We ran DFT (r2SCAN) on HfSe2 [Fd-3m] and found that its ΔHf is -1.54 eV atom⁻¹.

When Li6V2O7 [P-1] is calculated with r2SCAN+rVV10, the ΔHf is -2.44 eV atom⁻¹.

We ran DFT (r2SCAN) on HfRh2Au [P4/mmm] and found that its ΔHf is -0.76 eV atom⁻¹.

When K2SrZn2O4 [C2/m] is calculated with DFT (r2SCAN), the ΔHf is -1.86 eV atom⁻¹.

We ran r2SCAN+rVV10 on NiAu(CN)4 [Cmcm] and found that its ΔHf is 0.57 eV atom⁻¹.

When TiTe3 [P21/m] is calculated with r2SCAN+D4, the ΔHf is -0.58 eV atom⁻¹.

We ran r2SCANh on Ba16TaP7O24N8 [Cm] and found that its ΔHf is -2.62 eV atom⁻¹.

When double perovskite Ba2NiMoO6 is calculated with r2SCAN+U, the ΔHf is -2.49 eV atom⁻¹.

When Hg8Cd7TcTe8S8 [P1] is calculated with DFT (r2SCAN), the ΔHf is -0.34 eV atom⁻¹.

We ran r2SCAN+rVV10 on Al4SnO7 [Pmn2_1] and found that its ΔHf is -2.91 eV atom⁻¹.

When Au8In3Sn [Cm] is calculated with DFT (r2SCAN), the ΔHf is -0.12 eV atom⁻¹.

We ran hybrid DFT (HSE06) on Cu2Al2TeS3 [C2] and found that its ΔHf is -0.83 eV atom⁻¹.

We ran DFT (r2SCAN) on Li2CuAlO4 [P2/m] and found that its ΔHf is -2.11 eV atom⁻¹.

We ran hybrid DFT (HSE06) on Sn3WO6 [P-1] and found that its ΔHf is -1.49 eV atom⁻¹.

In the lab, NdBi (Fm-3m) shows a formation enthalpy of -222.9 kJ/mol (give or take 0.022, at room temperature, by direct calorimetry). When NdBi [Fm-3m] is calculated with r2SCAN+rVV10, the ΔHf is -1.21 eV atom⁻¹.

When Cu16Cd7CrSn8Te16S16 [Fmm2] is calculated with r2SCAN+rVV10, the ΔHf is -0.33 eV atom⁻¹.

Measurements on Ag2O (Pn-3m) find a formation enthalpy of -0.107 eV/atom (cubic, 298 K). We ran DFT (r2SCAN) on cuprite-type Ag2O and found that its ΔHf is -0.15 eV atom⁻¹.

We ran DFT (r2SCAN) on SrGeO3 [P2_12_12_1] and found that its ΔHf is -2.48 eV atom⁻¹.

We ran r2SCAN+U on Mn7SbO8(AsO4) [Imma] and found that its ΔHf is -1.93 eV atom⁻¹.

We ran r2SCAN+rVV10 on Zr4TiSiSb2 [I4/mcm] and found that its ΔHf is -0.89 eV atom⁻¹.

When Ta7V6 [R-3m] is calculated with DFT (PBEsol), the ΔHf is -0.04 eV atom⁻¹.

When Ta2Pt3Se8 [Pbam] is calculated with r2SCAN+rVV10, the ΔHf is -0.71 eV atom⁻¹.

We ran DFT (r2SCAN) on V2ZnC MAX phase and found that its ΔHf is -0.43 eV atom⁻¹.

When InSbTe3 [Pnma] is calculated with r2SCAN+rVV10, the ΔHf is -0.24 eV atom⁻¹.

When Ti2IrB2 [Pnnm] is calculated with DFT (r2SCAN), the ΔHf is -0.98 eV atom⁻¹.

When Co4Ta2O9 [P-3c1] is calculated with DFT (r2SCAN), the ΔHf is -2.04 eV atom⁻¹.

When ScIrO4 [P2/c] is calculated with DFT (r2SCAN), the ΔHf is -2.01 eV atom⁻¹.

When Ba8Br15 [Pm] is calculated with r2SCAN+rVV10, the ΔHf is -2.49 eV atom⁻¹.

When CuHg2AlSe4 [I-4] is calculated with r2SCAN+rVV10, the ΔHf is -0.49 eV atom⁻¹.

We ran DFT (r2SCAN) on Sc4Co3Ru [Im-3m] and found that its ΔHf is -0.35 eV atom⁻¹.

We ran r2SCAN+rVV10 on MgHgTeSe [R3m] and found that its ΔHf is -0.72 eV atom⁻¹.

When CuAu-ordered GaAlAs2 is calculated with r2SCAN+rVV10, the ΔHf is -0.52 eV atom⁻¹.